BaCa₂P₂ (#164), (101̄1) face, 7.2-Å-thick slab by HSE06 → ionization energy 3.73 eV
WTe2 (Pmn21) by HSE06 → computed band gap 0.00 eV; vs observed: WTe2 (1T' monolayer, Pmn21): band gap = 0.06 eV (monolayer, film, doped, ARPES)
ordered In₀.₆Al₀.₄P₀.₆As₀.₄ (#44), (100) face, 6.1-Å-thick slab by HSE06 → ionization energy 5.50 eV
Pt2Cu3 (Pm), neutral N interstitial, 30-atom cell by SG4 → density of states within about 0.4 eV of the Fermi level 0.573 states/eV per atom
YCo₄Sn₂Ge₄ (#121), (100) face, 9.8-Å-thick slab by PET-OMat-S (machine-learned potential) → surface energy 1.27 J/m2
η-Ti3N2 (R-3m) by PET-MAD-S 1.6 (machine-learned potential) → lowest optical phonon at the zone centre (negative if imaginary) 163.3 cm⁻¹
SrCuGe (#109), (110) face, 4.6-Å-thick slab by vdW-DF3-opt1 → density of states within about 0.2 eV of the Fermi level 0.493 states/eV per atom
Cr₂RhN (#187), V_Rh (q = 0) defect, supercell size: 36 atoms, reference: pure elements by MACE-MPA-0 (machine-learned potential) → formation energy 2.00 eV
AlTe (aluminium monotelluride) (#225) by r²SCAN-L → volume 24.8 Å³/atom
Hg₃Zn₃Se₂Te₄ (#8) by HSE06 → computed widest gap near the Fermi level 0.649 eV, computed gap between filled and empty levels 0.649 eV
MgFeCr₃AlO₈ (#160), V_Cr (q = 0) defect, 28 atoms per supercell by TM (remark: not the ground state) → density of states within about 0.4 eV of the Fermi level 0.302 states/eV per atom, spin polarisation near the Fermi level 2.91 %, net spin moment of the cell 23.7 μB, largest spin moment on one atom 3.929 μB
HfCu2In (Fm-3m), (110) surface, 8.9 Å film by r²SCAN → surface energy 1.58 J/m2
Ga₂AlNP₂ (#119) by PET-OMat-S (machine-learned potential) → bulk modulus 95 GPa
BaSrSnTiO₆ (#216) by MACE-MPA-0 (machine-learned potential) → formation energy -2.79 eV/atom
Ag₃BrI₂ (#44) by HSEsol → computed band gap 2.28 eV
Y₆Cu₂Zn₃Ag (#107) by r²SCAN → elastic Debye temperature 281.1 K
Zr2Ag3PdSn2 (Pn-3m) by HISS → computed band gap 0.00 eV
SrAuSi (#194), V_Au (q = 0) defect, supercell size: 24 atoms, reference: pure elements by r²SCAN → formation energy 2.36 eV
TaPt₈ (#139), (001) face, 3.9-Å-thick slab by PBEsol → surface energy 2.44 J/m2
ZrTaAlC (P63mc), (10-10) surface, 8.2 Å film by PET-MAD-S 1.6 (machine-learned potential) → surface energy 2.58 J/m2
Ir₂Rh₃Co₅ (#156) by MACE-MPA-0 (machine-learned potential) → bulk modulus 260 GPa
Nb₃CrAl₂C₂ (#156), V_C (q = 0) defect (next to 6 Nb), 32 atoms per supercell by r²SCAN → density of states within about 0.4 eV of the Fermi level 0.467 states/eV per atom
IrAgAuZn₆ (#8) by r²SCAN → volume 14.5 Å³/atom
FeCo₄Ni₇ (#2), (001) face, 12.0-Å-thick slab by HSE06 → net magnetic moment 1.42 μB/atom
Au₂SeCl₂ (#2) by TM (remark: doubtful: the gap is so narrow that the bands may be inverted) → hole mass (harmonic mean over directions) 0.593 m_e
MgYIn (#157), Cd_Mg defect, substituted fraction x = 1/9 by HSE06 → density of states within about 0.4 eV of the Fermi level 0.207 states/eV per atom
MnFe4 (R-3m), (0001) surface, 8.0 Å film by WC (remark: doubtful: it includes the strain energy of another functional's geometry) → surface energy 3.43 J/m2
CaY2Au2CuIn3 (Amm2), (110) surface, 7.1 Å film by r²SCAN → work function 3.28 eV
Sr₃RuC₄ (#12), (010) face, 5.6-Å-thick slab by r²SCAN → density of states within about 0.2 eV of the Fermi level 0.457 states/eV per atom
ordered CaSe₀.₂₅Te₀.₇₅ (#65) by optB86b-vdW (remark: doubtful: it includes the strain energy of another functional's geometry) → formation energy -1.80 eV/atom
TiPdAl (P63/mmc), (10-10) surface, 3.8 Å film by HSE06 (remark: doubtful: it includes the strain energy of another functional's geometry) → surface energy 2.01 J/m2
SrSn₄Se₅ (#12), As_Se defect (site 2 of 3), substituted fraction x = 1/15 by r²SCAN → lattice constant a 7.412 Å, lattice constant b 21.71 Å, lattice constant c 4.264 Å, mean distance from the doped site to its 6 nearest neighbours 2.952 Å, change in volume per atom -0.576 %